Crystal  Space group  Case  Method  Remark  Highest zone-center phonon [cm⁻¹]  experiment
Co2PdAl3  P4/mmm  -  HSE  without LO-TO splitting  418  -
KBrCl2  R-3m  +3% shear, axes [1-100] and [0001]  GGA-PBEsol  without LO-TO splitting  273  -
ScAl2N3  I-4m2  at p = 10 GPa  GGA-PBEsol  without LO-TO splitting  786  -
Zr2TiSi6  C222  -  PET-OMat-S (machine-learned potential)  without LO-TO splitting  354  -
VWMoSi6  Fmm2  -  GGA-PBEsol  without LO-TO splitting  438  -
ZnGdPtGe2  I-4m2  at the lattice parameters of MgGdPtGe2  SevenNet-l3i5 (machine-learned potential)  without LO-TO splitting  213  -
BaCu2HfS4  I222  -  GGA-PBEsol  without LO-TO splitting  367  -
scheelite-type CaMoO4  I41/a  +3% biaxial strain in the (110) plane, other dimensions held  GGA-PBEsol  without LO-TO splitting  868  unstrained CaMoO4 (I41/a): highest zone-centre phonon = 877 cm⁻¹ (Raman spectroscopy)
La2AsSb  P4/mmm  -  GGA-PBEsol  without LO-TO splitting  158  -
NiAu  P4/nmm  at p = 2 GPa  PET-OMat-S (machine-learned potential)  without LO-TO splitting  238  -
SrLaAu2P2  P-3m1  -  GGA-PBEsol  without LO-TO splitting  261  -
stannite Cu2CdSnS4  I-42m  +1.2% uniaxial strain parallel to [001]  PET-OMAD-S (machine-learned potential)  without LO-TO splitting  333  -
Cd3HgS2Se2  R3m  +1% biaxial strain in the (10-10) plane  GGA-PBEsol  without LO-TO splitting  279  -
Rb2ZnF6  Fm-3m  -  PET-MAD-S 1.6 (machine-learned potential)  without LO-TO splitting  495  -
TiMo2Ga9  Fmmm  at the lattice parameters of TiMo2Al9  GGA-PBEsol  without LO-TO splitting  268  -
TiPd4  I4/m  -  GGA-PBEsol  without LO-TO splitting  200  -
RbKCaH4  I4mm  -  r²SCAN  without LO-TO splitting  1211  -
ordered IrPTe0.75S0.25  R3  (0001) biaxial strain, ε = -3%  GGA-PBEsol  without LO-TO splitting  433  -
Cu3BiS4  I-42m  -  PET-MAD-S 1.6 (machine-learned potential)  without LO-TO splitting  288  -
Hf2PbN  P6_3/mmc  -  HSE  without LO-TO splitting  525  -
Ba2La2AsP  Imma  -  PET-OMAD-S (machine-learned potential)  without LO-TO splitting  195  -
PdPtAuCu2  Cm  at p = 2.5 GPa  r²SCAN  without LO-TO splitting  211  -
BaAg2Sn2  I4/mmm  (100) biaxial strain, ε = +0.75%  PET-OMAD-S (machine-learned potential)  without LO-TO splitting  154  -
α-TiPt  -  (001) biaxial strain, ε = +2%  MACE-MPA-0 (machine-learned potential)  without LO-TO splitting  203  -
SiGe  P-6m2  -  GGA-PBEsol  without LO-TO splitting  461  Si0.5Ge0.5 (diamond-type random alloy, Fd-3m): highest zone-centre phonon = 490 cm⁻¹ (film, 300 K, Raman scattering)
RhNi2Al3  P4/mmm  -  GGA-PBEsol  without LO-TO splitting  377  -
La4N2S3  C2/c  -3% uniaxial strain parallel to [010]  r²SCAN  without LO-TO splitting  542  -
Cd4HgZnS6  P3m1  at the lattice parameters of Cd4HgZnSe6  r²SCAN  without LO-TO splitting  275  -
chalcopyrite ZnSiSb2  -  (100) in-plane biaxial strain of +1%, no out-of-plane cell relaxation  GGA-PBEsol  without LO-TO splitting  330  -
ZrNbGe2Sb2  P4mm  (001) biaxial strain, ε = -2%  GGA-PBEsol  without LO-TO splitting  248  -
Pb2Ge3C  Cm  at p = 4 GPa  GGA-PBEsol  without LO-TO splitting  634  -
Mg4HgTe5  R3m  -  GGA-PBEsol  without LO-TO splitting  274  -